Computed values

Within HSE06 hybrid DFT, Re₂PbO₈ (space group P3̄m1) is found to have a calculated electronic band gap of 5.07 eV.

V₂F₅ (space group C2/c) was studied in r2SCAN meta-GGA, where its formation energy from the elements equals -3.14 eV per atom.

Within HSE06 hybrid DFT, CuAgF₅ (space group C2/c) is found to have a calculated electronic band gap of 2.11 eV.

Measurements on PdS2 (Pbca) find a band gap of 0.7 eV. Measurements on PdS2 (phase not stated) find a density of 4.92 g/cm³ (phase prepared at 63 kbar, 1450 C, pycnometry). PdS2 (space group R-3m) was studied in HSE06+D3, where its calculated min. direct gap equals 1.32 eV, its calculated energy gap including spin-orbit interaction equals 0.54 eV, its density equals 5.14 g cm⁻³ and its formation energy with respect to competing phases equals 222 meV/atom.

YScTe2Se2 (space group P21/c) was studied in r2SCAN meta-GGA, where its density equals 5.42 g cm⁻³ and its E_coh equals 4.47 eV per atom.

Zn₁₄Cu₃Ca₂ (space group R3̄m) was studied in r2SCAN meta-GGA, where its net magnetic moment μ equals 0.00 μ_B/atom.

Ta₂Ti₂Zn₂CaO₁₂ (space group R3̄) was studied in HSE06 hybrid DFT, where its optical dielectric constant equals 4.16, its lowest Γ-point optical vibrational wavenumber equals 64 cm-1 and its highest zone-centre vibrational frequency including the LO shift equals 784 cm-1.

Ba₄Bi₂Cd₂O₁₂ (space group Amm2) was studied in r²SCAN+rVV10, where its average volume per atom equals 15.7 Å3/atom.

Within DD-RSH-CAM with spin-orbit coupling, Zn₂GeON₂ (space group I4̄m2) is found to have a calculated electronic band gap of 2.98 eV.

Cu₃Nb₄ZrSc (space group P4/nmm) (spin-orbit: if heavy) was studied in isotropic Eliashberg theory in r²SCAN, where its Tc (isotropic Migdal–Eliashberg) equals 12.4 K.

ordered W₀.₅Mo₀.₅ (space group Cmmm) was studied in r2SCAN meta-GGA, where its rigidity modulus equals 144 GPa and its Young's modulus E equals 372 GPa.

Within r2SCAN meta-GGA, the (001) face of Cs₂TiSnMo₂O₁₆As₂ (space group P1̄) is found to have a surface energy of 0.22 J m-2.

ordered Sn₀.₅Ge₀.₅Te (space group R3m) was studied in r²SCAN+rVV10, where its formation energy from the elements equals -0.15 eV per atom.

SnAuNi₂Sc₃Sb₂ (space group P3m1) was studied in Meep, on r²SCAN with the gap of HSE06, where its wire grid polarizer contrast ratio at 365 nm equals 37.6 dB and its WGP transmittance at 365 nm equals 63 %.

Within the Bethe-Salpeter equation (on r²SCAN's bands), C₁₀H₁₇ (space group P1̄) is found to have a BSE binding energy of the lowest singlet exciton of 0.856 eV, an energy separation from S1 to the first bright excitonic state of 0.000 meV, a splitting between the lowest singlet and the first non-dark singlet of 0.000 meV, a total oscillator strength density of the lowest-lying bright exciton of 4.19 per nm³, a f_osc (first bright exciton, optimal polarization) of 12.6 per nm³ and an exciton singlet–triplet splitting of 2081.5 meV.

SnZnP₂ (space group P4̄m2) was studied in r²SCAN+rVV10, where its average volume per atom equals 22.3 Å3/atom.

Be₂Li₅B₂ (space group P3̄m1) was studied in r2SCAN meta-GGA, where its formation energy from the elements equals 0.14 eV per atom.

MgGeN₂ (space group Pca2₁) was studied in Boltzmann equation in r²SCAN+rVV10, where its off-diagonal share of the lattice thermal conductivity at 300 K from r2SCAN Boltzmann transport equals 0.87 %, its r2SCAN Boltzmann-transport lattice thermal conductivity anisotropy (highest/lowest direction) at 300 K equals 1.09, its smallest principal value of the lattice thermal conductivity tensor at 300 K from r²SCAN with van der Waals interactions equals 45.2 W/(m K), its mean ratio of phonon line width to phonon frequency at 300 K (DFT-BTE, r2SCAN) equals 0.39 % and its r2SCAN BTE lattice thermal conductivity at 300 K, averaged over x, y and z equals 47.83 W/(m K).

Within r2SCAN meta-GGA, Zn₄Cu₅Pd₄Sr (space group I4/mcm) is found to have a density of 8.52 g cm⁻³, a formation energy with respect to competing phases of 46 meV/atom, an E_coh of 3.46 eV per atom and a density of states at the Fermi energy of 0.29 per eV per atom.

Within MPB, on r²SCAN+rVV10 with the gap of HSE06, MoB2S4 (space group P3) is found to have a min. pitch of two adjacent waveguides operating at 1310 nm of 1011 nm.

Within r2SCAN meta-GGA, the (011) face of Mg₂Zr₂TeO₁₂B₂ (space group C2) is found to have a surface energy of 1.40 J m-2.

Within r²SCAN+D4, AgSbTe₃ (space group R3m) is found to have a calculated band gap of the free-standing monolayer of 0.00 eV.

Within phonons alone in r²SCAN, at 300 K, AlFe₄Si₃ (space group P4/mmm) is found to have a r2SCAN electron mean free path at 300 K, including any spin-orbit correction of 41.6 nm and an intrinsic (phonon-limited) resistivity ρ at 300 K of 4.19 μΩ-cm.

Within r²SCAN+rVV10, the (111) face of ThGd₂CaAs₄ (space group P2/m) is found to have an E_vac − EF of 4.08 eV.